Crystal & Space group & Case & experiment & Method & Remark & Result \\
\hline
L12 Pd3Pt & Pm-3m & - & - & SevenNet-l3i5 (machine-learned potential) & - & formation energy -0.03 eV/atom \\
Li & No. 225 & - & Li (bcc, Im-3m): Poisson's ratio = 0.36 (polycrystal, derived from measured elastic moduli) & DFT (PBEsol) & - & elastic constant C44 11.38 GPa; Poisson's ratio (Hill average) 0.317 \\
rock-salt LaP & Fm-3m & - & volume = 27.34 Å³/atom (diffraction) & DFT (PBE) & - & volume 27.7 Å³/atom \\
Al$_{4}$Sb$_{3}$As & No. 160 & - & - & DFT (PBEsol) & - & lowest optical phonon at the zone centre (negative if imaginary) 41.49 cm⁻¹; mean lattice thermal conductivity at 300 K 26.09 W/(m K); lattice thermal conductivity across the c axis at 300 K 28.04 W/(m K); mean lattice thermal conductivity at 300 K with a single isotope of each element 26.52 W/(m K) \\
AlGaN$_{2}$ & No. 156 & - & - & DFT (PBEsol) & without LO-TO splitting & highest zone-center phonon frequency 700 cm-1 \\
PtNi$_{2}$Ti & No. 225 & - & - & r2SCAN meta-GGA & - & lowest optical phonon at the zone centre (negative if imaginary) 141.1 cm⁻¹ \\
wurtzite GaN & P63mc & at 6 GPa & GaN (P63mc) at ambient pressure: shear modulus = 120 GPa (isotropic average), Young's modulus = 320 GPa, C12 = 145 GPa (298 K); GaN (wurtzite, P63mc) at ambient pressure: C11 = 359.4 GPa (single crystal, 303 K, resonant ultrasound spectroscopy with laser-Doppler interferometry), C13 = 106 GPa (single crystal, bulk) & DFT (PBEsol) & - & shear modulus (Hill average) 107.4 GPa; Young's modulus (Hill average) 276.3 GPa; elastic constant C11 372.0 GPa; elastic constant C12 156.6 GPa; elastic constant C13 118.0 GPa \\
VCl$_{2}$ & No. 225 & - & - & DFT (PBE) & - & density of states within about 0.2 eV of the Fermi level 0.815 states/eV per atom; mean Fermi velocity 1.861 10⁵ m/s; spin polarisation near the Fermi level 100 %; largest spin moment on one atom 2.708 μB \\